Calculated properties

1. PdSi2 in I4/mcm: DFT (LDA) density of states within about 0.2 eV of the Fermi level 0.359 states/eV per atom
2. InBNP in P3m1: MS1 calculated band gap 0.15 eV
3. Hf3S4Te2 in P-3m1: DFT (LDA) formation energy -1.40 eV/atom
4. Tl2MnSnSe4 in I-42m, on the lattice of Tl2MnSnTe4: DFT-PBEsol calculated band gap 0.46 eV
5. In6N2P3As in P3m1, No. 156: hybrid DFT (HSE06) elastic constant C44 29.43 GPa, Poisson's ratio (Hill average) 0.313, Vickers hardness (empirical estimate) 5.019 GPa, longitudinal speed of sound in a polycrystal 4.737 km/s, transverse speed of sound in a polycrystal 2.470 km/s, elastic Debye temperature 291.6 K
6. CaBi2SnO6 in R3, No. 146, at 6 GPa: DFT (r2SCAN) volume 13.9 Å³/atom
7. Al2S3 (aluminum sulfide) in I41md, No. 109, on the lattice of Ga2S3: DD-r2SCANH calculated band gap 5.30 eV; vs experimental value: unstrained Al2S3 (α, P61): band gap 4.1 eV (300 K)
8. Lu4C3 in I-43d, No. 220, on the lattice of Sc4C3: HISS calculated band gap 0.81 eV
9. Ta2CoAl3 in R-3m, +0.5% uniaxial strain along [11-20]: EAM (force field) (remark: doubtful: it relaxed to a cell whose proportions differ from the given one's by over 8%) lowest optical phonon at the zone centre (negative if imaginary) -47.25 cm⁻¹
10. CuTaN2 (copper tantalum nitride) in R-3m, No. 166: DFT (r2SCAN) density 10.56 g/cm³, mean distance to the nearest neighbour 2.159 Å, lattice constant a 3.137 Å, lattice constant c 15.09 Å, mean distance from the Cu site to its 6 nearest neighbours 2.311 Å; vs experimental value: a = 3.136, c = 17.438 Å (293 K, diffraction)
11. ScFeO3 in Amm2, No. 38, on the lattice of TiFeO3: DFT-PBEsol net magnetic moment 0.81 μB/atom
12. CsCN (cesium cyanide) in Pmmn, No. 59: r2SCAN+D3(BJ)-ATM static dielectric constant 4.8
13. CuPt3 in Pmmm: PET-OMAD-S (machine-learned potential) volume 14.2 Å³/atom
14. CsNaS in P42/mmc, No. 131: PET-OMAD-S (machine-learned potential) elastic constant C11 25.74 GPa, elastic constant C12 22.45 GPa, elastic constant C13 11.94 GPa, elastic constant C33 34.53 GPa, elastic constant C44 -25.48 GPa
15. GaAl2N2P in Cm, No. 8: DFT (r2SCAN) hole mass (harmonic mean over directions) 0.390 m_e
16. Sr2MnSnO6 in I4/m, No. 87, -2.4% biaxial strain in the (001) plane: DFT (r2SCAN) calculated band gap 1.56 eV